Calculated properties

[r2SCAN+rVV10] PrZnAsO (#129): volume = 18 Å³/atom
[r2SCAN meta-GGA] Ti3Nb3Sn2 (#155): volume = 18 Å³/atom
[r2SCAN meta-GGA] AgMg15Si16O48 (#35): volume = 8 Å³/atom
[HSE06 hybrid DFT] BaPbBr2F2 (#99): volume = 24 Å³/atom
[r2SCANh] TlAg7Zn16Ga8S32 (I-42m): volume = 21 Å³/atom
[DFT (PBEsol)] Y2Ni2Cu (Immm): volume = 17 Å³/atom
[r2SCAN meta-GGA] ReFeSi (P3m1): volume = 13 Å³/atom
[r2SCAN meta-GGA] NpRhGa5 (#123): volume = 18 Å³/atom
[r2SCAN meta-GGA] Cu15Al4Sn (#123): volume = 12 Å³/atom
[r2SCAN meta-GGA] Pd2Cu13 (#2): volume = 12 Å³/atom
[r2SCAN meta-GGA] Ta11V4 (#136): volume = 17 Å³/atom
[r2SCAN+rVV10] zincblende InSb (#216): volume = 35 Å³/atom; vs observed: volume 33.85 Å³/atom (diffraction)